HSE06 gives monoclinic ordered CdAs0.5P1.5 in Pc a calculated energy gap of 2.04 eV.
DD-r2SCANH with spin-orbit coupling gives monoclinic Bi2 O3 Se2 Sr2 in C2 a calculated energy gap of 2.27 eV.
DD-r2SCANH with spin-orbit coupling predicts that trigonal bismuth oxyselenide (Bi2O2Se) in P-3m1 has a calculated energy gap of 1.68 eV.
HSE06 predicts that rhombohedral Hf1 N1 Na1 O1 in R3m has a calculated energy gap of 4.79 eV.
HSE06 predicts that triclinic Si1 Te3 Tl2 in P-1 has a calculated energy gap of 1.14 eV.
DD-r2SCANH with spin-orbit coupling gives trigonal rubidium hexafluoroplumbate (Rb2PbF6) in P-3m1 a calculated energy gap of 8.68 eV.
PBE gives Sr2GaSbO6 in P21/c a calculated energy gap of 1.49 eV. In experiments on Sr2GaSbO6 (B-site ordered tetragonal double perovskite, I4/m), the band gap is 3.83 eV (powder, 300 K, diffuse reflectance).
r2SCAN+rVV10 predicts that cubic thallium hexafluorogermanate (Tl2GeF6) in Fm-3m has a calculated energy gap of 5.13 eV.
r²SCAN gives rhombohedral metaboric acid (HBO2) in R3 a calculated energy gap of 7.06 eV.
HSEsol gives tetragonal Ag1 Al1 P4 Si2 in I-42m a calculated energy gap of 1.31 eV.
HSE06 predicts that BaSrAlVO6 in F-43m has a calculated energy gap of 2.61 eV.
r²SCAN predicts that trigonal Al2 Co1 Cu1 Ni2 in P-3m1 has a calculated energy gap of 0.00 eV.
PBE predicts that triclinic B6 Cu1 S3 in P-1 (spin-restricted) has a calculated energy gap of 0.31 eV.
an optimally tuned hybrid with spin-orbit coupling predicts that tetragonal Hf2 La1 O6 Rb1 in P4/mmm has a calculated energy gap of 5.68 eV.
DD-r2SCANH with spin-orbit coupling gives monoclinic barium zinc pyrophosphate (BaZnP2O7) in C2 a calculated energy gap of 8.58 eV.
r²SCAN gives orthorhombic Eu1 Nb1 O6 Ti1 in P2_12_12_1 a calculated energy gap of 0.59 eV.